DFT results

## Mg4SeTe3 (space group P3m1), +1.5% biaxial strain in the (0001) plane
PBE results
remark: without LO-TO splitting
maximum zone-center phonon frequency (no LO-TO splitting): 288 1/cm

## hexagonal MoSSe (space group P-6m2), +2% biaxial strain parallel to (0001), zero out-of-plane strain
LDA results
strain energy: 11.41 meV atom⁻¹
average of the two in-plane principal stresses (tension taken as positive): 5.009 GPa

## In2Ga2SeTe3 (space group Fmm2), -0.75% biaxial strain in the (001) plane
LDA results
unit-cell parameter a: 6.446 angstrom
lattice parameter b: 11.27 angstrom
length of lattice vector c: 11.54 angstrom
calculated density: 6.579 g/cm3
⟨dNN⟩: 2.703 angstrom
distance from gallium to the closest atom in its first coordination shell: 2.432 angstrom

## hexagonal BN (space group P-6m2), (0001)-plane biaxial strain: +3%
LDA results
remark: without LO-TO splitting
maximum zone-center phonon frequency (no LO-TO splitting): 1230 1/cm
lab value: unstrained BN (hexagonal, AA' stacking, P63/mmc): highest zone-centre phonon 1367 cm⁻¹ (infrared spectroscopy)

## GeSnS2Se2, freestanding sheet, uniaxially strained by -1.2% along a shortest lattice vector
r²SCAN results
unit-cell parameter a: 3.596 angstrom
lattice parameter b: 6.319 angstrom
⟨dNN⟩: 2.504 angstrom
height difference Δz between the highest and lowest atoms: 3.113 angstrom
distance from sulfur to the closest atom in its first coordination shell: 2.427 angstrom
longest S–neighbour distance in the first coordination sphere: 2.564 angstrom

## rhombohedral TaNb2V2N5 (tantalum niobium vanadium nitride) (space group R3m), 4 GPa
PBE results
unit-cell parameter a: 3.030 angstrom
length of lattice vector c: 37.21 angstrom
calculated density: 9.067 g/cm3
⟨dNN⟩: 2.129 angstrom
distance from tantalum to the closest atom in its first coordination shell: 2.165 angstrom
longest Ta–neighbour distance in the first coordination sphere: 2.166 angstrom

## trigonal SiGe (space group P3m1), 2 GPa
GFN1-xTB (tight binding) results
lowest zone-centre optic mode frequency (negative when imaginary): 46.01 1/cm

## rhombohedral MgHgSe2 (magnesium mercury selenide) (space group R3m)
LDA results
calculated E_gap: 0.19 eV

## trigonal PbHg5Se6 (lead mercury selenide) (space group P3m1)
HSE06+D3(BJ) results
calculated Eg^dir: 0.436 eV

## monoclinic ZnN4H8Br2 (space group C2/m)
HSE06@PBE results
calculated Eg^dir: 5.835 eV

## monoclinic AuCsBr2Cl (space group Cm)
PBEsol results
ΔHf: -1.05 eV per atom

## cubic MnAuNiGe (manganese gold nickel germanide) (space group F-43m)
PBE results
DOS near EF (about ±0.2 eV): 0.569 states/eV per atom
average vF: 4.869 10⁵ m/s
spin polarisation near the Fermi level: -13.97 %
largest local magnetic moment (spin contribution): 3.689 Bohr magnetons

## rhombohedral CdHgS2 (cadmium mercury sulfide) (space group R3m), (0001)-plane biaxial strain: -2.4%
HSE06@PBE results
calculated E_gap: 1.02 eV

## TiTa2NbC4 (space group R3m), +2% biaxial strain in the (0001) plane
rev-vdW-DF2 results
DOS near EF (about ±0.2 eV): 0.324 states/eV per atom

## Pr2NiTiO6 (space group Fm-3m)
PBEsol results
unit-cell parameter a: 7.649 angstrom
calculated density: 7.190 g/cm3
⟨dNN⟩: 2.070 angstrom
distance from nickel to the closest atom in its first coordination shell: 1.912 angstrom
longest Ni–neighbour distance in the first coordination sphere: 1.912 angstrom

## rhombohedral Cd3Zn2O5 (cadmium zinc oxide) (space group R-3m), -1% uniaxial deformation along [0001]
PBE results
unit-cell parameter a: 3.247 angstrom
length of lattice vector c: 39.72 angstrom
calculated density: 7.527 g/cm3
⟨dNN⟩: 2.264 angstrom
distance from cadmium to the closest atom in its first coordination shell: 2.350 angstrom
longest Cd–neighbour distance in the first coordination sphere: 2.366 angstrom

## 3R-NbS2
PBE+D3(BJ) results
volume: 18.6 Å3/atom

## CdI2 (cadmium iodide), freestanding sheet, biaxial in-plane strain ε = +2%
PBE results
harmonic mean of the directional hole effective masses: 0.688 mₑ
strain energy: 3.950 meV atom⁻¹
average in-plane stress (tensile positive): 0.598 N/m

## orthorhombic Co2NiSi6 (cobalt nickel silicide) (space group Immm)
RPBE results
DOS near EF (about ±0.2 eV): 0.221 states/eV per atom

## wurtzite MgO, (10-10)-plane biaxial strain: -2%
r²SCAN+D3(BJ) results
volume: 11.3 Å3/atom
lab value: unstrained MgO (Fm-3m): volume 9.33 Å³/atom (diffraction)

## In3PAsSb (space group Cm), +2.4% biaxial strain in the (100) plane
RPBE+D3 results
volume: 31.3 Å3/atom

## WP2 (space group C2/m), -0.8% uniaxial strain along [010]
PBEsol results
longest P–neighbour distance in the first coordination sphere: 2.781 angstrom
average lateral strain: 0.155 %

## CoNiAl3 (space group R3m), -3% biaxial strain in the (0001) plane
PBEsol results
magnetization M: 0.26 μB/atom

## trigonal Al4TeSe2S (space group P3m1), sheared by +2.25% between the [1-100] and [0001] axes
PBE+D3(BJ) results
remark: without LO-TO splitting
maximum zone-center phonon frequency (no LO-TO splitting): 462 1/cm